Simulation summary

| Crystal | Symmetry | Case | expt. | Functional | Remark | Work function [eV] |
|---|---|---|---|---|---|---|
| GaSn (100) surface | I-4m2 | t_film = 8.3 Å | - | DFT-PBE | - | 3.96 |
| C2LaNi | - | (010)-cut slab, around 9 Å in thickness, indices relative to the ordered structure's axes, outermost C exchanged for Si | - | DFT-PBEsol | - | 4.24 |
| hcp Mg (0001) surface | P6_3/mmc | t_film = 20.6 Å | work function 3.84 eV (hcp, (0001) face) | PBE+D3(BJ) | - | 3.69 |
| HfN2Ti (110) surface | P4/mmm | t_film = 4.4 Å | - | DFT-PBE | - | 2.64 |
| IrNiSi2 (010) surface | Pmc2_1 | t_film = 6.0 Å | - | DFT-PBE | - | 4.81 |
| delafossite CuInO2 (10-10) surface | R-3m | t_film = 5.8 Å | - | DFT-r2SCAN | - | 5.72 |
| PtSn4-type IrSn4 (001) surface | - | t_film = 9.5 Å | - | DFT-PBEsol | - | 4.30 |
| C2WZr (11-20) surface | P-6m2 | t_film = 7.7 Å | - | DFT (LDA) | - | 3.59 |
| orthorhombic Ni2Si (100) surface | - | t_film = 7.5 Å | Ni2Si (Pnma): work function 4.94 eV | DFT-r2SCAN | - | 4.71 |
| RbC8 | P6/mmm | (10-10) surface, 8.5 Å film | - | DFT (LDA) | - | 3.29 |
| S2Se2SnTa | Pm | two-dimensional structure, 1L | - | optB88-vdW | doubtful | 5.46 |
| Co2Si2Zr (100) surface | I4/mmm | t_film = 7.4 Å | - | DFT-PBEsol | - | 4.60 |
| O4TiW (100) surface | Cmmm | t_film = 10.0 Å | - | DFT-PBE | - | 4.69 |
| AgCuSn | I4/mmm | (100) surface, 6.2 Å film | - | DFT-r2SCAN | doubtful: the cells may differ in a second way, such as a distortion that only some of them made, so their differences needn't come from the stated change | 4.37 |
| BiIn | - | (100)-cut slab, slab thickness of about 12 Å | - | DFT-PBEsol | - | 4.15 |
| PtPd | - | (100) film, about 9 Å thick ({111} on the underlying cubic axes) | - | PW91 | - | 5.49 |
| CsCl-type CoSi (110) surface | - | t_film = 5.9 Å | CoSi (P213): work function 4.87 eV (polycrystal) | DFT-PBE | - | 4.94 |
| GeO2 | - | (001)-cut slab, roughly 7 Å in thickness, outermost Ge sites occupied by Sn | - | DFT-PBE | doubtful | 5.72 |
| CuSi2Zr (100) surface | P4/nmm | t_film = 7.4 Å | - | DFT-PBEsol | - | 4.39 |
| InPtSn (010) surface | Pmmn | t_film = 9.1 Å | - | DFT-PBEsol | - | 4.55 |
| NiSi (100) surface | Pmmn | t_film = 13.3 Å | NiSi (Pnma): work function 4.7 eV | DFT-PBEsol | - | 4.85 |
| SiTi (010) surface | Cmmm | t_film = 12.7 Å | - | AM05 | - | 3.28 |
| LuNi4P2 (001) surface | P4_2/mnm | t_film = 7.1 Å | - | DFT-r2SCAN | - | 4.44 |
| Te4Zr5 (110) surface | I4/m | t_film = 7.6 Å | - | DFT-r2SCAN | - | 3.63 |
| NbS2 | - | neutral Nb vacancy in a sheet, 36-atom cell | - | PW91 | - | 6.14 |
| B2 MnV (110) surface | - | t_film = 8.0 Å | - | DFT-PBE | doubtful | 4.77 |
| In2Ni3Sb2 | - | (001)-cut slab, around 10 Å in thickness, indices relative to the ordered structure's axes, outermost Ni exchanged for Cu | - | DFT-PBE | - | 4.40 |
| alpha-Ti (11-20) surface | P6_3/mmc | t_film = 7.2 Å | Ti (hcp, P63/mmc): work function 4.33 eV | DFT (LDA) | - | 2.73 |
| FeRuSe2Zr2 (11-20) surface | R3m | t_film = 8.4 Å | - | DFT-PBE | doubtful | 3.53 |
| As2AuCo (10-10) surface | P-3m1 | t_film = 13.3 Å | - | DFT-PBE | - | 4.68 |
| B6Ca (110) surface | Pm-3m | t_film = 8.8 Å | B6Ca (Pm-3m): work function 2.86 eV (thermionic emitter) | DFT (LDA) | - | 5.28 |
| Al5In (010) surface | C2/m | t_film = 13.6 Å | - | DFT-PBE | - | 4.26 |